Within r2SCAN+rVV10, monoclinic Ge2KLiS6Y2 (P21/m, #11) is found to have a volume per atom of 24.3 A^3/atom.
Within r²SCAN, tetragonal P2SiSr (P41212, #92) is found to have a volume per atom of 23.0 A^3/atom.
Within PBEsol, Nb2S (P4/nmm) is found to have a volume per atom of 16.5 A^3/atom.
Within r²SCAN, hexagonal AlB6Ta2 (P6/mmm, #191) is found to have a volume per atom of 8.9 A^3/atom.
Within r²SCAN, monoclinic BGeO5Y (C2/c, #15) is found to have a volume per atom of 9.7 A^3/atom.
Sc2Zr2Tl2C3 (R-3m) (no spin) was studied in r²SCAN, where its volume per atom equals 16.9 A^3/atom.
Within HSE06, monoclinic CuLiMgS4Sn (Pc, #7) is found to have a volume per atom of 21.5 A^3/atom.
monoclinic AgCa2GaTe4 (P21/m, #11) was studied in r2SCAN+rVV10, where its volume per atom equals 31.1 A^3/atom.
Within r²SCAN, FePd (P4/mmm) is found to have a volume per atom of 13.6 A^3/atom.
Within r²SCAN, tetragonal B4H20K2MgN4 (I41/a, #88) is found to have a volume per atom of 9.8 A^3/atom. Experiment gives it a volume of 10.09 Å³/atom (298 K, diffraction).
monoclinic AgAuSe (C2/m, #12) was studied in r²SCAN, where its volume per atom equals 22.1 A^3/atom.
Within r²SCAN, orthorhombic GaTe3Y4 (Cmcm, #63) is found to have a volume per atom of 27.9 A^3/atom.
W18O53 (P-1) was studied in r²SCAN, where its volume per atom equals 14.1 A^3/atom.
triclinic AcHf15LaO48Sr15 (P1, #1) was studied in r2SCAN0, where its volume per atom equals 13.8 A^3/atom.
Within r²SCAN, La2O3 (C2/m) is found to have a volume per atom of 18.3 A^3/atom. As measured, La2O3 (Ia-3) has a volume of 18.62 Å³/atom (diffraction).
trigonal AlN2Ta (P3m1, #156) was studied in r²SCAN, where its volume per atom equals 10.6 A^3/atom.
trigonal Sb7Te (P3m1, #156) was studied in r2SCAN+rVV10, where its volume per atom equals 30.5 A^3/atom.
monoclinic C3Pd2V4 (C2/m, #12) was studied in LDA, where its volume per atom equals 10.6 A^3/atom.
Within r2SCAN+rVV10, orthorhombic AlInN2 (Pmc21, #26) is found to have a volume per atom of 12.7 A^3/atom.
rhombohedral Al12Ti (R-3, #148) was studied in r²SCAN, where its volume per atom equals 16.0 A^3/atom.
Within r2SCAN+rVV10, tetragonal Ba4Cd4FHNd4 (I-4, #82) is found to have a volume per atom of 32.1 A^3/atom.
rhombohedral N8Sc9Sn2 (R-3m, #166) (spin-unpolarized) was studied in r2SCAN+rVV10, where its volume per atom equals 13.6 A^3/atom.
Within r²SCAN, monoclinic GeK2Mg (P21/m, #11) (spin-unpolarized) is found to have a volume per atom of 34.5 A^3/atom.
trigonal Al4N5Ta (P3m1, #156) was studied in r²SCAN, where its volume per atom equals 10.5 A^3/atom.
monoclinic Ag2F6GaLi (P21/c, #14) was studied in r²SCAN, where its volume per atom equals 11.6 A^3/atom.
Within r²SCAN, Bi2OsO6 (P42/mnm) is found to have a volume per atom of 14.9 A^3/atom.
orthorhombic Ga3LaNi (Pmma, #51) (spin-unpolarized) was studied in r²SCAN, where its volume per atom equals 19.1 A^3/atom.
Within r2SCAN+U+rVV10, rhombohedral GdGe14NaO48Ti16 (R3, #146) is found to have a volume per atom of 13.4 A^3/atom.
Within r²SCAN, monoclinic AgCa3Si3 (C2/m, #12) is found to have a volume per atom of 22.6 A^3/atom.
Within r²SCAN, Gd2MgGeO6 (P21/c) is found to have a volume per atom of 11.2 A^3/atom.
triclinic Na2O10Sr4 (P-1, #2) was studied in r²SCAN, where its volume per atom equals 14.1 A^3/atom.
Within HSE06, Mg3Hf2Ta2N8 (C2/m) is found to have a volume per atom of 11.6 A^3/atom.